hexagonal La12NiAuIn4 [P-62m] was studied in PET-OMat-S (machine-learned potential), where its Voigt–Reuss–Hill shear modulus equals 12.23 GPa, its Young's modulus (Voigt–Reuss–Hill average) equals 32.92 GPa, its C11 equals 56.80 GPa, its C12 equals 25.63 GPa, its C13 equals 31.76 GPa and its C33 equals 36.28 GPa.
Within MACE-MPA-0 (machine-learned potential), trigonal TiWMn4 [P-3m1] is found to have a Voigt–Reuss–Hill shear modulus of 66.19 GPa, a Young's modulus (Voigt–Reuss–Hill average) of 178.7 GPa, a C11 of 294.5 GPa, a C12 of 154.2 GPa, a C13 of 149.6 GPa and a C33 of 293.4 GPa.
Within PET-MAD-S 1.6 (machine-learned potential), Ca2N2Br [C2/c] is found to have a Voigt–Reuss–Hill shear modulus of 28.63 GPa, a Young's modulus (Voigt–Reuss–Hill average) of 71.49 GPa, a Poisson's ratio (Hill) of 0.249, a polycrystalline P-wave velocity of 4.991 km/s, a transverse elastic wave velocity in the polycrystal of 2.887 km/s and a θ_D from the mean sound velocity of 362.8 K.
tetragonal Ca5PdCu4 [P4/mmm] was studied in PET-OMAD-S (machine-learned potential), where its Voigt–Reuss–Hill shear modulus equals 21.32 GPa, its Young's modulus (Voigt–Reuss–Hill average) equals 55.25 GPa, its C11 equals 68.07 GPa, its C12 equals 34.34 GPa, its C13 equals 33.52 GPa and its C33 equals 66.96 GPa.
Within rigid-ion Morse (force field), rhombohedral Ni2CrAl3O8 [R-3m] is found to have a Voigt–Reuss–Hill shear modulus of 81.75 GPa, a Young's modulus (Voigt–Reuss–Hill average) of 217.6 GPa, a C11 of 340.1 GPa, a C12 of 157.7 GPa, a C13 of 136.9 GPa and a C33 of 387.9 GPa.
orthorhombic MgCd2Zn2O5 [C222_1] was studied in MACE-MPA-0 (machine-learned potential), where its Voigt–Reuss–Hill shear modulus equals 29.87 GPa, its Young's modulus (Voigt–Reuss–Hill average) equals 81.97 GPa, its highest Γ-point phonon frequency of the simulation cell equals 543.8 1/cm, its energy difference ΔE with respect to the I-4m2 ordered configuration equals -6.108 meV/atom, its Poisson's ratio (Hill) equals 0.372 and its polycrystalline P-wave velocity equals 5.195 km/s.
tetragonal Fe6CoGe [P4/mmm] was studied in PET-OMat-S (machine-learned potential), where its Voigt–Reuss–Hill shear modulus equals 66.37 GPa, its Young's modulus (Voigt–Reuss–Hill average) equals 172.4 GPa, its C11 equals 260.6 GPa, its C12 equals 53.41 GPa, its C13 equals 122.5 GPa and its C33 equals 172.2 GPa.
orthorhombic lutetium orthotantalate [Cmc2_1] was studied in DFT-r2SCAN, where its Voigt–Reuss–Hill shear modulus equals 72.90 GPa, its Young's modulus (Voigt–Reuss–Hill average) equals 182.0 GPa, its Poisson's ratio (Hill) equals 0.248, its polycrystalline P-wave velocity equals 4.945 km/s and its transverse elastic wave velocity in the polycrystal equals 2.862 km/s.
Within DFT-HSE06, CaGeTe2 [P4/mmm] is found to have a Voigt–Reuss–Hill shear modulus of 28.85 GPa, a Young's modulus (Voigt–Reuss–Hill average) of 71.44 GPa, a C11 of 86.65 GPa, a C12 of 40.78 GPa, a C13 of 11.20 GPa and a C33 of 109.3 GPa.
Ba2SrHf3O9 [P4/mmm] was studied in SevenNet-0 (machine-learned potential), where its Voigt–Reuss–Hill shear modulus equals 96.85 GPa, its Young's modulus (Voigt–Reuss–Hill average) equals 242.7 GPa, its Poisson's ratio (Hill) equals 0.253, its polycrystalline P-wave velocity equals 6.095 km/s, its transverse elastic wave velocity in the polycrystal equals 3.504 km/s and its θ_D from the mean sound velocity equals 473.8 K.
cubic SrMg2La [Fm-3m] was studied in PET-OMat-S (machine-learned potential), where its Voigt–Reuss–Hill shear modulus equals 14.83 GPa, its Young's modulus (Voigt–Reuss–Hill average) equals 37.29 GPa, its C11 equals 34.44 GPa, its C12 equals 21.20 GPa, its C44 equals 25.22 GPa and its Poisson's ratio (Hill) equals 0.257.
Within PET-OMat-S (machine-learned potential), tetragonal PbMgSe2 [P4/mmm] (P-1 order with 67% unlike pairs) is found to have a Voigt–Reuss–Hill shear modulus of 29.65 GPa, a Young's modulus (Voigt–Reuss–Hill average) of 75.14 GPa, a highest Γ-point phonon frequency of the simulation cell of 206.0 1/cm, an energy difference ΔE with respect to the C2/m ordered configuration of 70.15 meV/atom, a Poisson's ratio (Hill) of 0.267 and a polycrystalline P-wave velocity of 3.885 km/s.
Pb2NbIrO6 [Fm-3m] was studied in DFT-PBEsol, where its Voigt–Reuss–Hill shear modulus equals 38.97 GPa, its Young's modulus (Voigt–Reuss–Hill average) equals 109.9 GPa, its C11 equals 351.3 GPa, its C12 equals 130.1 GPa and its C44 equals 15.89 GPa.
Within rev-vdW-DF2, trigonal elemental selenium [P3_121] is found to have a Voigt–Reuss–Hill shear modulus of 17.31 GPa, a Young's modulus (Voigt–Reuss–Hill average) of 42.72 GPa, an energy difference ΔE with respect to the P3221 phase of 0.00 meV/atom and a Poisson's ratio (Hill) of 0.234. As measured, Se (P3121) has a shear modulus of 9 GPa, a Young's modulus of 23.4 GPa (hexagonal, isotropic average from single-crystal elastic constants, ultrasonics) and a Poisson's ratio of 0.27.
Within EAM (force field), Fe4CuAl5 [P4/mmm] is found to have a Voigt–Reuss–Hill shear modulus of 25.97 GPa, a Young's modulus (Voigt–Reuss–Hill average) of 69.51 GPa, a C11 of 105.8 GPa, a C12 of 71.92 GPa, a C13 of 71.79 GPa and a C33 of 66.76 GPa.
trigonal SnPb2S3 [P-3m1] was studied in DFT-PBEsol, where its Voigt–Reuss–Hill shear modulus equals 33.31 GPa, its Young's modulus (Voigt–Reuss–Hill average) equals 84.29 GPa, its C11 equals 102.0 GPa, its C12 equals 30.70 GPa, its C13 equals 46.59 GPa and its C33 equals 86.42 GPa.
tetragonal Gd2Cu2S5 [P4_2/m] was studied in PET-OMat-S (machine-learned potential), where its Voigt–Reuss–Hill shear modulus equals 12.53 GPa, its Young's modulus (Voigt–Reuss–Hill average) equals 35.43 GPa, its C11 equals 96.52 GPa, its C12 equals 57.53 GPa, its C13 equals 40.40 GPa and its C33 equals 152.4 GPa.
InGaPSb [P2221] was studied in DFT-PBEsol, where its Voigt–Reuss–Hill shear modulus equals 29.91 GPa, its Young's modulus (Voigt–Reuss–Hill average) equals 76.50 GPa, its Poisson's ratio (Hill) equals 0.279, its empirical Vickers hardness estimate equals 4.517 GPa, its polycrystalline P-wave velocity equals 4.323 km/s and its transverse elastic wave velocity in the polycrystal equals 2.395 km/s.
zinc telluride was studied in Stillinger-Weber (force field), where its Voigt–Reuss–Hill shear modulus equals 19.99 GPa, its Young's modulus (Voigt–Reuss–Hill average) equals 53.04 GPa, its C11 equals 72.98 GPa, its C12 equals 40.18 GPa, its C44 equals 22.81 GPa and its Poisson's ratio (Hill) equals 0.327. When it is measured, the shear modulus is 23.5 GPa, the Young's modulus is 61.1 GPa, the C11 is 71.3 GPa (300 K), the C12 is 40.7 GPa (cubic), the C44 is 30.8 GPa (cubic) and the Poisson's ratio is 0.3 (isotropic average of measured elastic constants).
YLuIn2O6 [P-3m1] was studied in MACE-MPA-0 (machine-learned potential), where its Voigt–Reuss–Hill shear modulus equals 60.58 GPa, its Young's modulus (Voigt–Reuss–Hill average) equals 160.9 GPa, its C11 equals 235.1 GPa, its C12 equals 130.0 GPa, its C13 equals 113.5 GPa and its C33 equals 225.1 GPa.
Within SevenNet-l3i5 (machine-learned potential), hexagonal BaTiAs2 [P6_3/mmc] is found to have a Voigt–Reuss–Hill shear modulus of 23.73 GPa, a Young's modulus (Voigt–Reuss–Hill average) of 63.11 GPa, a C11 of 87.45 GPa, a C12 of 48.20 GPa, a C13 of 49.81 GPa and a C33 of 85.55 GPa.
Within MACE-MPA-0 (machine-learned potential), tetragonal BeHgSi2As4 [I-4] is found to have a Voigt–Reuss–Hill shear modulus of 29.84 GPa, a Young's modulus (Voigt–Reuss–Hill average) of 78.52 GPa, a C11 of 100.9 GPa, a C12 of 57.63 GPa, a C13 of 56.50 GPa and a C33 of 96.75 GPa.
Within MACE-MPA-0 (machine-learned potential), tetragonal Rh6MnCuGa8 [I4/mmm] is found to have a Voigt–Reuss–Hill shear modulus of 45.12 GPa, a Young's modulus (Voigt–Reuss–Hill average) of 122.7 GPa, a C11 of 221.2 GPa, a C12 of 94.52 GPa, a C13 of 126.3 GPa and a C33 of 171.5 GPa.
Within DFT-r2SCAN, tetragonal Ca4SbSe2Cl [I4/mmm] is found to have a Voigt–Reuss–Hill shear modulus of 28.93 GPa, a Young's modulus (Voigt–Reuss–Hill average) of 70.86 GPa, a C11 of 102.2 GPa, a C12 of 16.82 GPa and a C13 of 16.99 GPa.
tetragonal LuFeNS [P4/mmm] was studied in DFT-r2SCAN (remark: not the ground state; doubtful), where its Voigt–Reuss–Hill shear modulus equals 66.61 GPa, its Young's modulus (Voigt–Reuss–Hill average) equals 169.7 GPa, its C11 equals 268.1 GPa, its C12 equals 88.67 GPa, its C44 equals 46.88 GPa and its Poisson's ratio (Hill) equals 0.274.
orthorhombic Ba2IrAuIn4 [Amm2] was studied in PET-OMat-S (machine-learned potential), where its Voigt–Reuss–Hill shear modulus equals 13.67 GPa, its Young's modulus (Voigt–Reuss–Hill average) equals 36.88 GPa, its Poisson's ratio (Hill) equals 0.348, its polycrystalline P-wave velocity equals 2.667 km/s, its transverse elastic wave velocity in the polycrystal equals 1.286 km/s and its θ_D from the mean sound velocity equals 141.4 K.
Within DFT-PBEsol, MgGeTeO6 [P312] (on the lattice of CdGeTeO6) is found to have a Voigt–Reuss–Hill shear modulus of 45.00 GPa, a Young's modulus (Voigt–Reuss–Hill average) of 113.2 GPa, a C11 of 235.0 GPa, a C12 of 88.84 GPa and a C13 of 13.58 GPa.
CaInCl3 [R3m] was studied in PET-OMAD-S (machine-learned potential), where its Voigt–Reuss–Hill shear modulus equals 10.23 GPa, its Young's modulus (Voigt–Reuss–Hill average) equals 26.46 GPa, its C11 equals 36.20 GPa, its C12 equals 14.17 GPa, its C13 equals 16.40 GPa and its C33 equals 27.16 GPa.
Within MACE-MPA-0 (machine-learned potential), tetragonal Rh5Pt3 [I-4m2] is found to have a Voigt–Reuss–Hill shear modulus of 114.4 GPa, a Young's modulus (Voigt–Reuss–Hill average) of 299.9 GPa, a C11 of 373.0 GPa, a C12 of 210.7 GPa, a C13 of 209.1 GPa and a C33 of 370.3 GPa.
cubic ZrSc3N4 [Pm-3m] was studied in PET-MAD-S 1.6 (machine-learned potential), where its Voigt–Reuss–Hill shear modulus equals 173.8 GPa, its Young's modulus (Voigt–Reuss–Hill average) equals 409.2 GPa, its C11 equals 455.3 GPa, its C12 equals 89.03 GPa, its C44 equals 167.9 GPa and its Poisson's ratio (Hill) equals 0.177.
monoclinic AuCuZn4 [C2/m] was studied in PET-OMAD-S (machine-learned potential), where its Voigt–Reuss–Hill shear modulus equals 35.73 GPa, its Young's modulus (Voigt–Reuss–Hill average) equals 97.25 GPa, its Poisson's ratio (Hill) equals 0.361, its polycrystalline P-wave velocity equals 3.960 km/s, its transverse elastic wave velocity in the polycrystal equals 1.847 km/s and its θ_D from the mean sound velocity equals 258.1 K.
Within MACE-MPA-0 (machine-learned potential), tetragonal Ba2Mo2CO5 [P4/mmm] is found to have a Voigt–Reuss–Hill shear modulus of 59.45 GPa, a Young's modulus (Voigt–Reuss–Hill average) of 155.1 GPa, a C11 of 194.3 GPa, a C12 of 109.4 GPa, a C13 of 91.95 GPa and a C33 of 215.0 GPa.